Calculated properties

## orthorhombic Ta-W compound Ta2W (100) surface [Fmmm], 9.7 Å thick film
PBE results
remark: doubtful: it includes the strain energy of another functional's geometry
surface energy: 3.13 J/m2

## cubic Cs2SiCl6 [Fm-3m]
HSE06@PBE results
calculated band gap: 4.72 eV

## monoclinic Mn-Fe compound MnFe6 (100) surface [C2/m], 13.1 Å thick film
PBEsol results
mean distance to the nearest neighbour: 2.397 Å
distance between the film's outermost nuclei: 12.25 Å
shortest distance between two atoms: 2.346 Å

## orthorhombic Nb2AsP [Imm2]
SevenNet-l3i5 (machine-learned potential) results
energy of formation: -0.85 eV/atom

## hexagonal TaNbN2 (tantalum niobium nitride) [P-6m2], Bi(Ta) defect, substituted fraction x = 1/9
PBE results
density of states within about 0.4 eV of the Fermi level: 0.204 states/eV per atom

## orthorhombic Ga2Al3P2As3 [Imm2]
PET-OMat-S+D3(BJ) (machine-learned potential) results
remark: without LO-TO splitting
top optical phonon: 436 cm-1

## hexagonal WZrSb2Cl2 [P-6m2], Se(Cl) defect, 12.5% Se-doped
LDA results
remark: doubtful: the cells may differ in a second way, such as a distortion that only some of them made, so their differences needn't come from the stated change
density of states within about 0.4 eV of the Fermi level: 0.441 states/eV per atom

## hexagonal TaSiC2 (11-20) surface [P63mc], 8.0 Å thick film
PBE results
remark: doubtful: it includes the strain energy of another functional's geometry
surface energy: 1.95 J/m2

## orthorhombic YCrO3 (100) surface, 8.3 Å thick film
PBEsol results
remark: not the ground state
ionization energy: 3.91 eV

## hexagonal WMoSe4 (tungsten molybdenum selenide) [P-6m2], neutral V(Se) defect (next to 3 W), supercell of 24 atoms
HSE06@PBE results
calculated widest gap near the Fermi level: 1.076 eV
calculated gap between filled and empty levels: 1.076 eV
expt.: Mo0.5W0.5Se2 (monolayer, P63/mmc): optical gap = 1.57 eV (monolayer, 300 K, photoluminescence)

## orthorhombic ScVTe10 (scandium vanadium telluride) [Amm2], atomically thin sheet, 1L
PBE+D3(BJ) results
remark: doubtful
density of states within about 0.2 eV of the Fermi level: 0.393 states/eV per atom
spin polarisation near the Fermi level: 33.89 %

## tetragonal Ta2Se (tantalum selenide) [P4/nmm], (100) slab, 8.4 Å thick film
rev-vdW-DF2 results
density of states within about 0.2 eV of the Fermi level: 1.053 states/eV per atom

## orthorhombic Ru-Rh-Pt compound Ru2RhPt [Pmm2], Au(Ru) defect (next to 2 Pt, 4 Rh and 6 Ru), 25% Au-doped
PBEsol results
lattice constant a: 2.733 Å
lattice constant b: 4.425 Å
lattice constant c: 4.709 Å
mean distance from the doped site to its 12 nearest neighbours: 2.734 Å
change in volume per atom: 3.246 %

## rhombohedral CuInO2 (copper indium oxide) [R3m]
PBE results
volume: 14.3 Å³/atom
expt.: CuInO2 (R-3m): volume = 13.60 Å³/atom (diffraction)

## monoclinic TaHfSe4 (tantalum hafnium selenide) [P2/m], atomically thin sheet, 1L
PBE+D3(BJ) results
mean distance to the nearest neighbour: 2.618 Å
height between the outermost atoms: 3.276 Å
lattice constant a: 3.576 Å
lattice constant b: 6.218 Å

## rutile TiO2 [P42/mnm]
r2SCAN results
calculated smallest direct gap: 2.199 eV
expt.: smallest direct gap = 3.2 eV (rutile)

## fcc Au (111) surface, 14.2 Å thick film
LDA (VWN) results
remark: doubtful: it includes the strain energy of another functional's geometry
surface energy: 1.22 J/m2
expt.: Au (fcc, Fm-3m): mean surface energy = 1.4 J/m²

## tetragonal Ni-Cu compound NiCu [P4/nmm]
PBEsol results
remark: doubtful
net moment: 0.16 μB/atom

## tetragonal In2AlAs3 (indium aluminum arsenide) [I-4m2], (100) slab, 8.4 Å thick film
r2SCAN results
mean distance to the nearest neighbour: 2.537 Å
distance between the film's outermost nuclei: 6.910 Å
shortest distance between two atoms: 2.427 Å

## hexagonal MoB2 (molybdenum boride) [P63/mmc], S(B) defect (site 2 of 3), substituted fraction x = 1/32
MACE-MPA-0 (machine-learned potential) results
substitution energy: 4.40 eV

## B3 AlSb (110) surface, 13.1 Å thick film
HSE06 results
ionization energy: 5.28 eV
expt.: ionisation energy = 5.22 eV (single crystal, (110) face, 2e+17 carriers per cm³, 300 K, p-type, photoemission threshold)

## hexagonal TiSiC2 [P63mc], neutral C(Si) defect, relative to the pure elements, supercell of 32 atoms
PBEsol results
defect formation energy: 4.69 eV

## orthorhombic HfSnGeSiO8 [Imm2]
PBE results
remark: doubtful: it includes the strain energy of another functional's geometry
energy of mixing from Sn2GeSiO8 and Hf2GeSiO8 in the Imm2 structure: 5.548 meV/atom

## orthorhombic HfZr2TiN2 (hafnium zirconium titanium nitride) [Amm2], neutral V(Ti) defect, relative to the pure elements, supercell of 24 atoms
PBE results
defect formation energy: 3.37 eV